DFT results

According to r2SCAN, GaAgMgTe₃ [Cm] (remark: doubtful) has a hole mass (harmonic mean over directions) of 0.604 m_e.
According to r2SCAN, InB₃P₃As [Cm] (-1% biaxial strain in the (001) plane) has a density of states within about 0.2 eV of the Fermi level of 0.045 states/eV per atom, an energy relative to the unstrained cell of 2.220 meV/atom and a mean in-plane stress, positive in tension of -2.146 GPa.
According to rSCAN, ZnPbTe₂ [R3m] (remark: doubtful) has an electron effective mass of 0.18 electron masses.
According to PBEsol, Zn6S5Te [C2] has a volume of 20.5 Å³ per atom.
According to PBEsol, VZn5Ag2 [I4/mmm] has a magnetic moment of 0.08 μB per atom.
According to PBEsol, ScIn3C3 [P63/mmc] (on the lattice of ScGa3C3) has a lowest optical phonon at the zone centre (negative if imaginary) of -40.45 cm⁻¹.
At the TPSS level, SiSe2 [C2221] shows a volume of 29.6 Å³ per atom. Measurements on SiSe2 (Ibam) find a volume of 28.28 Å³/atom (diffraction).
At the r2SCAN+rVV10 level, C14H14N4O4 [P-1] (remark: doubtful) shows an electron effective mass of 3.46 electron masses.
At the HSE06+D3 level, CI₂Se₄ [Pna2₁] (at 4 GPa) shows a longest distance from I to its first shell of neighbours of 2.801 Å and a change in volume of -21.25 %.
According to r2SCAN, ordered In₂.₅Ga₀.₅Se₄ [I-4] has a density of 5.625 g/cm³, a mean distance to the nearest neighbour of 2.601 Å, a lattice constant a of 9.510 Å, a lattice constant c of 8.328 Å and a mean distance from the Se site to its first shell of neighbours of 2.726 Å.
At the PET-OMat-S (machine-learned potential) level, CoPt6Sn [P4/mmm] shows a bulk modulus of 201 GPa.
According to WC, Ba2CoPtN [P4/mmm] (on the lattice of Ca2CoPtN) (remark: doubtful) has a magnetic moment of 0.00 μB per atom.
According to MS1, TiZnN₂ [I-42d] has a volume of 12.1 Å³ per atom.
At the r2SCAN+D3(BJ) level, C₁₀H₁₂N₂ [P-1] shows a lowest optical phonon at the zone centre (negative if imaginary) of 51.52 cm⁻¹.
At the PET-OMat-S (machine-learned potential) level, BaYCu2Ge2 [P-3m1] shows a volume of 22.5 Å³ per atom.
According to r2SCAN+SOC, PdRbCsSe₂ [C2/m] (C2/m order with 43% unlike pairs) (remark: doubtful: it includes the strain energy of another functional's geometry) has an energy relative to the C2/m order with 71% unlike pairs of -3.305 meV/atom.
At the HSE06 level, In₂ZnAg [R-3m] (-1.2% biaxial strain in the (0001) plane) shows an energy relative to the unstrained cell of 2.355 meV/atom and a mean in-plane stress, positive in tension of -1.558 GPa.
According to GAM, Pd₂Ni₆Ru [Immm] (remark: doubtful: it includes the strain energy of another functional's geometry) has a formation energy of 0.07 eV per atom.
According to r2SCAN, InZn₄Cu₅ [P4/mmm] (+0.8% uniaxial strain along [110]) has a density of states within about 0.2 eV of the Fermi level of 0.223 states/eV per atom, an energy relative to the unstrained cell of 0.351 meV/atom and a uniaxial stress, positive in tension of 0.880 GPa.
According to PBEsol, Ta₂LaNaO₆ [Fm-3m] has a density of states within about 0.2 eV of the Fermi level of 0.284 states/eV per atom.
According to PBE0, Ag2Li2TiS4 [I-42m] (+1% uniaxial strain along [001]) has an onset of strong absorption (10 per μm) of 4.007 eV, a reflectance at 589 nm of 16.14 %, a refractive index at 589 nm of 2.343, an extinction coefficient at 589 nm of 0.000, a refractive index at 193 nm of 1.360 and an extinction coefficient at 193 nm of 1.221.
At the revM11 level, ordered BeCl₁.₅I₀.₅ [Cm] shows a theoretical band gap of 10.62 eV.
At the PBEsol+DMFT level, Co [Pm-3n] shows a largest lasting moment of a d shell in the paramagnet of 0.946 μB, a largest instantaneous moment of a d shell of 1.656 μB and a mass enhancement of the quasiparticles of 2.522.
At the HSE12s level, Sn₂Rh₃CoSc₂ [Fmmm] shows a theoretical band gap of 0.00 eV.